r²SCAN predicts that PtCo2GaAl2 intermetallic in Cmmm has a density of states at the Fermi level of 0.295 states/eV per atom. GGA-PBEsol predicts that AuSi4 (gold silicide) in Ccce (at 10 GPa) has a density of states at the Fermi level of 0.384 states/eV per atom. GGA-PBE gives TaIrAl2 intermetallic in I-4m2 (under uniaxial strain of +2.4% in the [110] direction, other dimensions fixed) a density of states at the Fermi level of 0.563 states/eV per atom and a mean Fermi velocity of 3.435 10⁵ m/s. r²SCAN gives Cu2CdSnO4 (copper cadmium tin oxide) in P-3m1 a density of states at the Fermi level of 0.308 states/eV per atom, a spin polarisation near the Fermi level of -76.77 % and a largest spin moment on one atom of 0.190 μB. r²SCAN gives alpha-moly disilicide a density of states at the Fermi level of 0.071 states/eV per atom. WC gives hcp palladium in P63/mmc (remark: doubtful) a density of states at the Fermi level of 2.460 states/eV per atom. PW91+U gives infinite-layer CaCoO2 in P4/mmm a density of states at the Fermi level of 0.294 states/eV per atom, a mean Fermi velocity of 3.878 10⁵ m/s, a spin polarisation near the Fermi level of -66.04 % and a largest spin moment on one atom of 2.524 μB. r²SCAN gives ThCr2Si2-type BaPd2As2 in I4/mmm (on the lattice of BaNi2As2) a density of states at the Fermi level of 0.811 states/eV per atom. r²SCAN predicts that Cd2BiBr (cadmium bismuth bromide) in P-6m2 has a density of states at the Fermi level of 0.465 states/eV per atom and a mean Fermi velocity of 5.548 10⁵ m/s. GGA-PBE predicts that Ni2PAs in C2/m (at 4 GPa) has a density of states at the Fermi level of 0.425 states/eV per atom. GGA-PBE predicts that CuZnO2 (copper zinc oxide) in P3m1 has a density of states at the Fermi level of 0.687 states/eV per atom and a largest spin moment on one atom of 0.449 μB. optB88-vdW gives C15 ZrZn2 a density of states at the Fermi level of 1.586 states/eV per atom. r²SCAN predicts that FeMn7C2 (iron manganese carbide) in P4/mmm has a density of states at the Fermi level of 0.817 states/eV per atom, a spin polarisation near the Fermi level of 42.28 % and a largest spin moment on one atom of 3.294 μB. optB88-vdW predicts that Rb2HgBiF6 (rubidium mercury bismuth fluoride) in Fm-3m has a density of states at the Fermi level of 0.337 states/eV per atom. GGA-PBEsol gives MgPd2In intermetallic in Fm-3m a density of states at the Fermi level of 0.369 states/eV per atom and a mean Fermi velocity of 9.810 10⁵ m/s. GGA-PBE predicts that Ti2AlN (titanium aluminum nitride) in P63/mmc has a density of states at the Fermi level of 0.496 states/eV per atom, a shear modulus (Hill average) of 119.2 GPa, a Young's modulus (Hill average) of 284.9 GPa, an elastic constant C11 of 310.6 GPa, an elastic constant C12 of 69.07 GPa and an elastic constant C13 of 87.79 GPa. In the lab, it shows a shear modulus of 112 GPa (ultrasonic pulse echo) and a Young's modulus of 277 GPa (ultrasonic pulse echo). GGA-PBE predicts that Ni2Ag3Cu2Ga intermetallic in Pmmm (-3% biaxial strain parallel to (001)) has a density of states at the Fermi level of 0.307 states/eV per atom and an energy relative to the unstrained cell of 9.256 meV/atom. SCAN gives LiWO2 in R-3m a density of states at the Fermi level of 0.183 states/eV per atom. r2SCAN+rVV10 gives CdGeS2 in I4/mcm a density of states at the Fermi level of 0.356 states/eV per atom. GGA-PBE predicts that SiTi in Fm-3m has a density of states at the Fermi level of 0.280 states/eV per atom and a mean Fermi velocity of 3.229 10⁵ m/s. revPBE gives CaF2-type cobalt disilicide a density of states at the Fermi level of 0.358 states/eV per atom, a mean Fermi velocity of 7.300 10⁵ m/s, a shear modulus (Hill average) of 63.88 GPa, a Young's modulus (Hill average) of 170.1 GPa, an elastic constant C11 of 227.2 GPa and an elastic constant C12 of 138.4 GPa. As measured, it has a Young's modulus of 160 GPa, a C11 of 225 GPa (single crystal, 298 K, ultrasonic) and a C12 of 138 GPa (single crystal, 298 K, ultrasonic). GGA-PBEsol predicts that L12 PtCu3 (remark: doubtful) has a density of states at the Fermi level of 0.434 states/eV per atom and a mean Fermi velocity of 6.037 10⁵ m/s. r²SCAN gives GeSb (germanium antimonide) in Fm-3m (+3% (001) biaxial strain, out-of-plane dimension fixed) (remark: doubtful) a density of states at the Fermi level of 0.502 states/eV per atom. PBE+rVV10L gives Re2Se3Te in P3m1 a density of states at the Fermi level of 0.770 states/eV per atom, a spin polarisation near the Fermi level of 25.72 % and a largest spin moment on one atom of 0.476 μB.